Computed values

| Formula | Space group | System | Theory | Remark | Result | experimental value |
|---|---|---|---|---|---|---|
| CoCuNb | Amm2 | substitutional Ir on the Co site (6-fold site), 1-in-12 replacement | BEEF-vdW | - | density of states within about 0.4 eV of the Fermi level 1.258 states/eV per atom; spin polarisation near the Fermi level -7.39 %; net spin moment of the cell 13.37 μB; largest spin moment on one atom 1.225 μB | - |
| ordered Mg0.25Zn0.75S0.25Se0.75 | Cm | substitutional Sb on the Mg site, 1-in-4 replacement | AM05 | doubtful: it includes the strain energy of another functional's geometry | substitution energy 3.86 eV | - |
| AuMg7 | Fm-3m | neutral O interstitial defect, gold-rich, 64 atoms/cell | GGA-PBEsol | doubtful | formation energy -4.71 eV | - |
| Co4Fe3Si | I4/mmm | neutral Fe vacancy (8-fold site), 32-atom supercell | PBEsol+DMFT | - | largest lasting moment of a d shell in the paramagnet 2.541 μB; largest instantaneous moment of a d shell 2.763 μB | - |
| B4Nb3 | Immm | - | r²SCAN | - | formation energy -0.84 eV per atom | - |
| CoIr3Si2 | Pmc21 | (110) slab, thickness t = 10.4 Å | HSE | doubtful: it includes the strain energy of another functional's geometry | surface energy 2.41 J/m² | - |
| Al23GaHf9Sc3 | Cm | - | r²SCAN | - | lattice constant a 9.129 Å; lattice constant b 15.81 Å; lattice constant c 9.123 Å | - |
| Sb6Se4Te5 | P-1 | neutral Se vacancy (6-fold site), 30-atom supercell, elemental reference states | HSE06+D3(BJ) | doubtful: it includes the strain energy of another functional's geometry | formation energy 2.02 eV | - |
| Cu2La2O5 | Pbam | (010) slab, thickness t = 20.8 Å | HSE | - | calculated band gap 0.00 eV | - |
| CoRhSnTi | F-43m | - | GAM | not the ground state | density of states within about 0.2 eV of the Fermi level 0.420 states/eV per atom; mean Fermi velocity 1.591 10⁵ m/s; spin polarisation near the Fermi level -11.51 %; largest spin moment on one atom 1.522 μB | - |
| Co3Fe5Pt2 | P4/mmm | (110) slab, thickness t = 7.7 Å | HISS | - | calculated band gap 0.00 eV | - |
| CrRh5 | P-62m | (10-10) surface, 12.0 Å film | GGA-PBEsol | - | density of states within about 0.2 eV of the Fermi level 1.461 states/eV per atom | - |
| NbSe4Te4W3 | P3m1 | neutral Te vacancy (site 3 of 4), 36-atom supercell, elemental reference states | rev-vdW-DF2 | doubtful: it includes the strain energy of another functional's geometry | formation energy 1.78 eV | - |
| Se (selenium) | Pm-3m | substitutional P atom, 1-in-32 replacement | mTASK | - | density of states within about 0.4 eV of the Fermi level 0.468 states/eV per atom | - |
| HfNb2P | Cmcm | (010) slab, thickness t = 4.9 Å | TM | doubtful | density of states within about 0.2 eV of the Fermi level 1.103 states/eV per atom | - |
| MoFe4 | I4/m | (110) surface, 13.5 Å film | GGA-PBEsol | - | density of states within about 0.2 eV of the Fermi level 0.855 states/eV per atom; spin polarisation near the Fermi level -6.18 %; largest spin moment on one atom 2.552 μB | - |
| BiLaO2Se | P21/m | (110) slab, thickness t = 10.3 Å | HSE12s | doubtful: it includes the strain energy of another functional's geometry | surface energy 0.54 J/m² | - |
| Al4As2CdSb2Se | Pm | - | GGA-PBEsol | - | calculated band gap 0.63 eV | - |
| AlVO4 | Pnc2 | neutral Al-on-V antisite, 24-atom cell | r²SCAN | - | net spin moment of the cell 2 μB; largest spin moment on one atom 0.528 μB | - |
| IrIn2O6 | Pnnm | (001) surface, 8.7 Å film | optB88-vdW | doubtful: it includes the strain energy of another functional's geometry | surface energy 1.45 J/m² | - |
| ordered Sn0.5Ge0.5S0.5Se0.5 | Pmmn | (100) slab, thickness t = 6.0 Å | DFT-LDA | doubtful | work function 4.37 eV | - |
| CoFe6Pt | P4/mmm | substitutional Mn on the Fe site (site 3 of 3), 16.7% Mn substitution | GGA-PBEsol | - | density of states within about 0.4 eV of the Fermi level 1.014 states/eV per atom; spin polarisation near the Fermi level -5.43 %; net spin moment of the cell 17.76 μB; largest spin moment on one atom 2.611 μB | - |
| In2TaTi3 | P-3m1 | (11-20) slab, thickness t = 9.3 Å | r²SCAN | - | mean distance to the nearest neighbour 2.783 Å; distance between the film's outermost nuclei 7.589 Å; shortest distance between two atoms 2.690 Å | - |
| L12 Pt3Ti | Pm-3m | - | HSE | - | density of states within about 0.2 eV of the Fermi level 0.173 states/eV per atom; mean Fermi velocity 4.056 10⁵ m/s | - |
| ordered Sn0.75Ge0.25Te0.375Se0.625 | I4/mmm | - | GGA-PBEsol | doubtful: the cell and its end members may not have kept one structure | energy of mixing from Sn3GeTe4 and Sn3GeSe4 in the P4/mmm structure 11.43 meV/atom | - |
| Au3Ge2Sn2 | C2/m | (110) slab, thickness t = 11.3 Å | r²SCAN | - | work function 4.48 eV | - |
| YbOBr (ytterbium oxybromide) | P4/nmm | ultrathin sheet, 1-layer | HSE06+D3(BJ) | 4f levels left out | ionization potential 8.07 eV | - |
| AgGaTe2 | R3m | (11-20) surface, 11.1 Å film | HISS+SOC | - | calculated band gap 1.00 eV | bulk AgGaTe2 (I-42d): band gap 1.32 eV |
| IrLiO6Pb2 | R3 | - | HSE12s | - | density of states within about 0.4 eV of the Fermi level 0.298 states/eV per atom | - |
| Cr3N | P312 | - | r²SCAN | - | lattice constant a 4.633 Å; lattice constant c 4.304 Å | - |
| Mg2Cd3Se2Te3 | I-4m2 | (100) surface, 8.9 Å film | HSE | - | surface energy 0.30 J/m² | - |
| Br6Cs2Mn | Fm-3m | - | GGA-PBEsol | - | net magnetic moment 0.33 μB per atom | - |